A (001) slab of GaO (space group P4_12_12) (13.5 Å film) was studied in HSE06, where its work function equals 5.31 eV. Within AK13, a Bi_S center (next to 3 Mo) in ordered W0.5Mo0.5S2 (space group P-6m2) (1 in 16) is found to have a net spin moment of the cell of 1 μB and a largest spin moment on one atom of 0.240 μB. A V_Ti^0 center (site 2 of 2) in Ti4InN2S (space group P-6m2) (32-atom cell, from the pure elements) was studied in MS-PBEl (remark: doubtful: it includes the strain energy of another functional's geometry), where its defect formation energy equals 2.74 eV. Within MS0, a (100) slab of MgZn2Te3 (space group I-4m2) (10.9 Å film) (remark: doubtful: it includes the strain energy of another functional's geometry) is found to have a surface energy of 0.33 J/m2. A neutral Nb vacancy (site 2 of 5) in TaNb14Mo (space group P4/mmm) (32-atom cell, from the pure elements) was studied in SevenNet-l3i5 (machine-learned potential), where its defect formation energy equals 2.47 eV. Within mTASK, a two-dimensional structure of PdTeO3 (space group P2_1/m) (1 layer) is found to have a theoretical band gap of 1.67 eV. Within HISS, a V_Al^0 center (14-fold site) in ZrFe4Al8 (space group I4/mmm) (26-atom cell) is found to have a density of states within about 0.4 eV of the Fermi level of 0.300 states/eV per atom, a spin polarisation near the Fermi level of -19.30 %, a net spin moment of the cell of 18.17 μB and a largest spin moment on one atom of 2.703 μB. Within LDA, CdHgSSe (space group P3m1) is found to have an energy of formation of -0.44 eV/atom. Within HSE12s, CoRuNi4Cu6 (space group Cm) is found to have a theoretical band gap of 0.00 eV. A (010) slab of Pb3S2Se (space group Immm) (12.0 Å film) was studied in PBEsol, where its electron affinity equals 3.43 eV. Within PBEsol, YRu2GeC (space group Cmcm) is found to have a bulk modulus of 187 GPa. AlB2AsPSb (space group Cm) was studied in PBEsol, where its longitudinal speed of sound in a polycrystal equals 6.640 km/s, its transverse speed of sound in a polycrystal equals 3.990 km/s, its elastic Debye temperature equals 508.0 K and its hole mass (harmonic mean over directions) equals 0.275 m_e. La6Cu3Zn10In2Ga9 (space group P2) (far pair) was studied in HSE06 (remark: doubtful: the average over energy may be far from the value at the Fermi level itself, and can even change the other way), where its density of states within about 0.4 eV of the Fermi level equals 0.316 states/eV per atom. A P_Al center in 2H-CuAlO2 (1 in 8) was studied in HSE06 (remark: doubtful: it includes the strain energy of another functional's geometry), where its substitution energy equals 7.23 eV. Within r2SCAN, an O_N center (site 5 of 6) in HfNb3Mo2N6 (space group P3m1) (16.7% O) is found to have a lattice constant a of 2.962 Å, a lattice constant c of 17.29 Å and a change in volume per atom of 3.394 %. A N_O center in Y2Sc6O (space group Fm-3m) (1 in 4) was studied in PBEsol, where its density of states within about 0.4 eV of the Fermi level equals 1.432 states/eV per atom. A Se_Zn center in ZnMoO4 (space group P2/c) (1 in 4) was studied in HISS (remark: doubtful: differences from other cells or methods may come from unequal k-meshes, smearings or other settings), where its largest spin moment on one atom equals 0.515 μB. Co substituting for Ag in AgAlS2 (space group P3m1) (1 in 9) was studied in LDA, where its net spin moment of the cell equals 2 μB and its largest spin moment on one atom equals 1.893 μB. Within LDA, a (10-10) slab of Zr3Co2Cu3 (space group P-62m) (17.0 Å film) is found to have a density of states within about 0.2 eV of the Fermi level of 0.900 states/eV per atom. Within r2SCAN, a Ba_Cs center in Cs2MoF6 (space group P-3m1) (1 in 6) (remark: doubtful: the cell's symmetry or starting geometry may have kept it from a lower structure) is found to have a largest spin moment on one atom of 1.479 μB. The (001) surface of HfTiN (space group C2/m) (19.4 Å film) was studied in r2SCAN, where its density of states within about 0.2 eV of the Fermi level equals 0.731 states/eV per atom. Experiment gives ZrCoBi (F-43m) a Poisson's ratio of 0.278 (polycrystal, 295 K, ultrasonic speeds of sound). half-Heusler ZrCoBi was studied in MACE-MPA-0 (machine-learned potential), where its shear modulus (Hill average) equals 66.86 GPa, its Young's modulus (Hill average) equals 174.7 GPa, its elastic constant C11 equals 265.5 GPa, its elastic constant C12 equals 92.62 GPa, its elastic constant C44 equals 56.27 GPa and its Poisson's ratio (Hill average) equals 0.306. Within HSE12+SOC, the (100) surface of ZrTiAg (space group I4mm) (9.3 Å film) (remark: doubtful: it includes the strain energy of another functional's geometry) is found to have a surface energy of 1.98 J/m2. A (11-20)-cut slab of InGa4Bi (about 7 Å thick) was studied in N12, where its theoretical band gap equals 0.00 eV. Within PET-OMat-S (machine-learned potential), a Mg_V center in CV2 (space group P-3m1) (1 in 18) is found to have a substitution energy of 2.27 eV. A (10-10) slab of Rb2LiCrI6 (space group P-3m1) (6.8 Å film) was studied in HSE06, where its theoretical band gap equals 2.12 eV. The (110) surface of MgCdTe2 (space group Pmc21) (15.8 Å film) was studied in TASK, where its ionization energy equals 5.88 eV. When CrB2 (P6/mmm) is measured, the band gap is 0 eV (a metal, no gap). AlB2-type CrB2 was studied in PBEsol+DMFT, where its theoretical band gap equals 0.00 eV. Within HSE06, a (101) slab of ordered PbSe0.5Te0.5 (space group I4_1/amd) (11.2 Å film) is found to have an electron affinity of 3.49 eV. A (10-10) slab of YGa3Al2 (space group P-3m1) (15.7 Å film) was studied in HSE12, where its work function equals 4.13 eV. Within PBEsol, In substituting for Pd in Ti3PdAl2 (space group Cmmm) (1 in 6) is found to have a density of states within about 0.4 eV of the Fermi level of 0.986 states/eV per atom. A (111) slab of Ni8N (space group Fm-3m) (12.3 Å film) was studied in PBEsol, where its density of states within about 0.2 eV of the Fermi level equals 1.492 states/eV per atom, its spin polarisation near the Fermi level equals -45.60 % and its largest spin moment on one atom equals 0.714 μB.